{"compound": "Na2Te", "space_group": "Fm-3m", "method": "DFT-PBEsol", "calculated band gap E_g [eV]": 2.01}
{"compound": "BN", "space_group": "F-43m", "experimental value": "band gap 6.0 eV (cubic, uncertainty 0.5 eV, X-ray emission spectra)", "method": "DFT-PBEsol", "calculated band gap E_g [eV]": 4.28}
{"compound": "griceite (LiF)", "experimental value": "band gap 14.0 eV (rock-salt, approximate)", "method": "DFT (LDA)", "calculated band gap E_g [eV]": 9.64}
{"compound": "MgZn₂O₃", "space_group": "#119", "experimental value": "MgZn2O3 (alloy, P63mc): band gap 3.99 eV (film, optical transmission)", "method": "HSE06@PBE", "calculated band gap E_g [eV]": 3.24}
{"compound": "tetragonal Pt₂Si", "system": "uniaxial [100] strain of +1.5%", "method": "DFT-PBE", "calculated band gap E_g [eV]": 0.00}
{"compound": "zinc-blende AlAs", "space_group": "#216", "system": "uniaxial [001] strain of -1.6%", "experimental value": "unstrained AlAs (F-43m): band gap 2.16 eV (298 K)", "method": "PW91", "calculated band gap E_g [eV]": 1.33}
{"compound": "Li₂ZrN₂", "space_group": "#164", "system": "-0.8% biaxial strain parallel to (0001)", "method": "HSE06@PBE", "calculated band gap E_g [eV]": 2.86}
{"compound": "hcp Hf", "space_group": "#194", "system": "+2% (0001) biaxial strain, out-of-plane dimension fixed", "experimental value": "unstrained Hf (hcp, P63/mmc): band gap 0 eV (a metal, no gap)", "method": "DFT-PBE", "calculated band gap E_g [eV]": 0.00}
{"compound": "VN", "space_group": "#189", "experimental value": "VN (NaCl type, Fm-3m): band gap 0 eV (a metal, no gap)", "method": "vdW-DF-cx", "calculated band gap E_g [eV]": 0.00}
{"compound": "Hf2TiN3", "space_group": "P-3m1", "method": "DFT (r2SCAN)", "calculated band gap E_g [eV]": 0.00}
{"compound": "GaAlN2", "space_group": "P4/mmm", "method": "DFT-PBEsol", "calculated band gap E_g [eV]": 1.04}
{"compound": "InAlP2", "space_group": "P-4m2", "system": "on the lattice of GaAlP2", "experimental value": "Al0.5In0.5P (alloy, F-43m): smallest direct gap 2.69 eV (film, 5 K)", "method": "DFT (r2SCAN)", "calculated band gap E_g [eV]": 1.72}
{"compound": "NaNCO", "space_group": "#160", "method": "PW91", "calculated band gap E_g [eV]": 4.49}
{"compound": "LiAlSi", "space_group": "#129", "method": "DFT-PBE", "calculated band gap E_g [eV]": 0.00}
{"compound": "NaCl-type CaTe", "system": "+1% biaxial strain parallel to (001)", "experimental value": "unstrained CaTe (Fm-3m): optical gap 4.1 eV", "method": "GW (G₀W₀@PBE)", "calculated band gap E_g [eV]": 2.81}
{"compound": "CsO₃Cl", "space_group": "#160", "system": "in the RbO₃Cl lattice", "method": "DFT (r2SCAN)", "calculated band gap E_g [eV]": 5.58}